compound; space group; system; functional; remark; result; measured
hexagonal Mg2Ni; -; biaxial ε_∥ = +0.5%, (11-20) plane; EAM (force field); doubtful: it relaxed to a cell whose proportions differ from the given one's by over 8%; volume per atom 19.3 Å³/atom; unstrained Mg2Ni (P6222): volume 17.25 Å³/atom (diffraction)
RbCaInP2; P-4m2, No. 115; biaxial ε_∥ = -2.4%, (001) plane; PBEsol+D3(BJ); -; "E(ε) − E(0) 8.963 meV atom⁻¹; mean in-plane stress σ_∥ (positive = tensile) -1.867 GPa"; -